Simulation summary

## HfSnS<sub>4</sub> (space group I4<sub>1</sub>/a)
WC results
remark: doubtful: the gap is so narrow that the bands may be crossed or inverted
computed VBM–CBM gap: 0.08 eV

## indium(II) telluride(101) (space group I4/mcm), 10.8 Å thick
HSEsol results
remark: doubtful: the gap is so narrow that the bands may be crossed or inverted
computed VBM–CBM gap: 0.14 eV
expt.: bulk InTe (tetragonal TlSe-type, I4/mcm): band gap 0.4 eV (77 K, scanning tunnelling spectroscopy)

## MgSnO<sub>2</sub>(010) (space group P2<sub>1</sub>/m), 3.6 Å thick
HSE06@PBE results
computed VBM–CBM gap: 2.82 eV

## RhAl<sub>3</sub>(110) (space group P4/mmm), 4.0 Å thick
r2SCAN meta-GGA results
computed VBM–CBM gap: 0.00 eV

## Hf<sub>4</sub>PtS<sub>8</sub>Se<sub>2</sub> (space group Cm), two-dimensional crystal, layer number N = 1
r2SCAN+D3(BJ)-ATM results
computed VBM–CBM gap: 1.09 eV

## rutile hafnium dioxide(001) (space group P4<sub>2</sub>/mnm), 8.1 Å thick
HSE06@PBE results
computed VBM–CBM gap: 4.77 eV
expt.: bulk HfO2 (amorphous): band gap 5.7 eV (electron energy loss spectroscopy)

## Al<sub>5</sub>NbC<sub>6</sub> (space group C2/m)
optB88-vdW results
computed VBM–CBM gap: 0.00 eV

## orthorhombic tridymite (silicon(IV) oxide) (space group C222<sub>1</sub>), (110) slab, 13.2 Å thick
GGA-PBE results
computed VBM–CBM gap: 1.60 eV
expt.: bulk SiO2 (amorphous, fused silica): band gap 9.0 eV (298 K)

## ordered Ga<sub>0.4</sub>Al<sub>0.6</sub>Sb(010) (space group Cm), 8.8 Å thick
GGA-PBE results
computed VBM–CBM gap: 0.75 eV

## fcc copper(001), 14.3 Å thick
BLYP results
computed VBM–CBM gap: 0.00 eV
expt.: bulk Cu (Fm-3m): band gap 0 eV (a metal, no gap)

## GeSiC2 (space group P-6m2)
DFT-LDA results
computed VBM–CBM gap: 1.35 eV

## GeSb<sub>2</sub>Se<sub>4</sub> (space group R3m), two-dimensional crystal, 2-layer
HSE06 hybrid DFT results
remark: doubtful: the step to a band edge, which was taken from another method's bands, may not hold here
computed VBM–CBM gap: 0.00 eV

## BaSr<sub>2</sub>Sc<sub>2</sub>S<sub>6</sub> (space group I4mm)
GGA-PBEsol results
computed VBM–CBM gap: 1.03 eV

## ordered AlSe<sub>0.5</sub>S<sub>0.5</sub> (space group Pmn2<sub>1</sub>)
PBE0@PBE results
computed VBM–CBM gap: 3.11 eV

## epsilon-gallium monotelluride (space group P-6m2)
HSE06@PBE results
computed VBM–CBM gap: 0.95 eV
expt.: GaTe (layered, C2/m): band gap 1.66 eV (300 K)

## WMo<sub>2</sub>S<sub>6</sub> (space group Cm), two-dimensional crystal, layer number N = 1
DFT-LDA results
computed VBM–CBM gap: 1.72 eV

## In<sub>2</sub>Ga<sub>2</sub>AlP<sub>5</sub>(11-20) (space group R3m), 6.0 Å thick
r2SCAN meta-GGA results
computed VBM–CBM gap: 0.86 eV

## Li<sub>2</sub>ScAg<sub>2</sub>(110) (space group C2/m), 6.9 Å thick
GGA-PBEsol results
computed VBM–CBM gap: 0.00 eV

## ordered In<sub>0.5</sub>Ga<sub>0.5</sub>S (space group R3m), two-dimensional crystal, 3-layer
LDA (VWN) results
computed VBM–CBM gap: 0.98 eV

## Cd<sub>6</sub>S<sub>4</sub>TeSe (space group C222)
HSE06 hybrid DFT results
computed VBM–CBM gap: 1.57 eV

## Mg<sub>2</sub>Cd<sub>2</sub>Se<sub>3</sub>Te(11-20) (space group P3m1), 11.0 Å thick
HSE06@PBE results
computed VBM–CBM gap: 2.43 eV

## orthorhombic calcium dichloride(010) (space group Pnnm), 9.6 Å thick
GGA-PBEsol results
computed VBM–CBM gap: 5.28 eV
expt.: bulk CaCl2 (Pnnm): band gap 10.5 eV (single crystal, XPS and quantum yield)

## zinc-blende indium monoarsenide
GGA-PBEsol results
computed VBM–CBM gap: 0.00 eV
expt.: band gap 0.36 eV (300 K)

## Al4As3P (space group P-43m)
HSE06 hybrid DFT results
computed VBM–CBM gap: 1.98 eV

## Y<sub>2</sub>ScAlO<sub>6</sub> (space group R3)
HSE06+D3(BJ) results
computed VBM–CBM gap: 6.47 eV

## rutile titanium(IV) oxide (space group P4<sub>2</sub>/mnm)
r2SCANh results
computed VBM–CBM gap: 3.07 eV
expt.: band gap 3.0 eV (rutile, direct)

## Ti<sub>3</sub>Pb(0001) (space group P6<sub>3</sub>/mmc), 7.1 Å thick
DFT-LDA results
computed VBM–CBM gap: 0.00 eV

## Y<sub>3</sub>TlZnAsP<sub>3</sub> (space group R3m)
GGA-PBE results
computed VBM–CBM gap: 0.97 eV

## HfMoO<sub>5</sub>(010) (space group Cm), 9.6 Å thick
r2SCAN meta-GGA results
remark: doubtful: the cells may differ in a second way, such as a distortion that only some of them made, so their differences needn't come from the stated change
computed VBM–CBM gap: 1.72 eV

## Sr<sub>2</sub>OI<sub>2</sub> (space group Ibam)
HSE06@PBE results
computed VBM–CBM gap: 4.40 eV

## Li<sub>4</sub>Ta<sub>3</sub>NbO<sub>12</sub> (space group R3)
r2SCAN meta-GGA results
computed VBM–CBM gap: 4.10 eV
expt.: LiNb0.25Ta0.75O3 (alloy, R3c): band gap 4.18 eV (diffuse reflectance)

## perovskite lanthanum scandium oxide(001), 11.3 Å thick
WC results
computed VBM–CBM gap: 3.64 eV
expt.: bulk LaScO3 (Pnma): band gap 6.0 eV (onset of optical conductivity)